First-principles data

crystal, symmetry, system, functional, remark, result, experimental value
LaYTiO5, #14, -, r2SCAN, -, density 6.08 g/cm³; energy above competing phases 30 meV/atom; cohesive energy 7.05 eV/atom, -
Co3WN5, #186, -, r2SCAN, the magnetic order is undecided, largest atomic moment 0.97 μB; magnetisation 0.15 T; size of the spin polarisation at Fermi level 58 %; lead of parallel spins over the best other order 1 meV per magnetic atom, -
Ag3BiCl7, Cm, -, HSE06, -, theoretical band gap 0.56 eV, -
In6O8(O2), #148, -, r2SCAN, -, energy of formation -1.60 eV per atom, -
GaGe3N5, #194, -, r2SCAN, -, energy of formation -0.08 eV per atom, -
Zn5O4, #26, -, r2SCAN, -, volume 12.3 Å³ per atom, -
Ni4Pd4Cu, I4/mmm, -, r2SCAN, -, density 10.49 g/cm³; energy above competing phases 56 meV/atom; cohesive energy 4.30 eV/atom; states at Fermi level 1.08 per eV per atom, -
Ti2Co3RuIn2, #224, -, r2SCAN, -, density 8.67 g/cm³; energy above competing phases 60 meV/atom; cohesive energy 4.62 eV/atom; states at Fermi level 0.33 per eV per atom, -
Zn4Te3Se, Pmn21, -, r2SCAN, -, energy of formation -0.62 eV per atom, -
CaNiO2, #15, -, r2SCAN+U, -, energy of formation -2.20 eV per atom, -
Ga3MoO6, #148, -, r2SCAN+U, -, volume 10.2 Å³ per atom, -
Nb5B3, Amm2, -, "a learned potential, harmonic, on a structure that the potential relaxed and DFT didn't", -, "lowest optical phonon at Γ (negative if imaginary) by a learned potential 33 cm⁻¹; highest phonon at Γ without the LO shift by a learned potential 660 cm⁻¹; lowest phonon among the waves that double the cell (negative if imaginary) by a learned potential 16 cm⁻¹; most imaginary phonon (negative, or 0 if there is none) by a learned potential 0 cm⁻¹; top of the phonon spectrum by a learned potential 660 cm⁻¹; mean phonon frequency by a learned potential 334 cm⁻¹", -
Mg2P2O6·10H2O, #2, -, r2SCAN+rVV10, -, bulk modulus 44 GPa, -
NiCr3O6, #146, -, r2SCAN+U, -, energy of formation -2.03 eV per atom, -
LiLa7Fe6C14, Amm2, -, r2SCAN, -, net moment 0.00 μB per atom, -
BaB3C2N, #5, -, diffusion Monte Carlo on cohesion (with LDA's fixed nodes), -, cohesive energy by diffusion Monte Carlo 6.38 eV per atom, -
Nb4BeSi, P4/mcc, (332) surface, r2SCAN, -, work function 4.23 eV, -
YMg2Pt, #63, -, r2SCAN, -, bulk modulus 73 GPa, -
NbP2Se7, Cccm, -, r2SCAN+rVV10, -, volume 26.8 Å³ per atom, -
CaMnO(SeO3), #2, -, r2SCAN+U, -, density 3.85 g/cm³; energy above competing phases 110 meV/atom, -
CuCF6, #4, -, r2SCAN+rVV10, -, volume 12.2 Å³ per atom, -
ZrTiMn3Ni, #160, -, r2SCAN, -, shear modulus 86 GPa; Young's modulus 205 GPa, -
Cs2LaF5, #62, -, PBE0, -, energy of formation -3.60 eV per atom, -
HfTa2Si2N6, #166, -, r2SCAN, -, energy of formation -1.35 eV per atom, -
Y2PtO5, #9, -, r2SCAN, -, energy of formation -2.56 eV per atom, -
Lu2In3P5, #10, -, r2SCAN+rVV10, -, volume 23.2 Å³ per atom, -
Ag2Nb2S5, #62, -, r2SCAN+rVV10, -, energy of formation -0.84 eV per atom, -
AgCuO2, #12, -, r2SCAN, -, shear modulus 18 GPa; Young's modulus 49 GPa, -
CaNbV2N5, #63, "double counting: fixed, bands: r2scan, kelvin: 600", r2SCAN+DMFT at 600 K with a fixed double counting, -, "magnetic ions' share of the states at the poorer edge of the gap by DMFT, taken as 0 if there is no gap or a wide band sets it 0.00 %", -
bcc Sn, Im-3m, no spin, r2SCAN, -, volume 26.8 Å³ per atom, Sn (I41/amd): volume = 27.05 Å³/atom (diffraction)
MnGa3O6, P-1, -, r2SCAN+U, -, energy of formation -2.13 eV per atom, -
Fe2TaAl, #156, -, r2SCAN, -, volume 13.4 Å³ per atom, -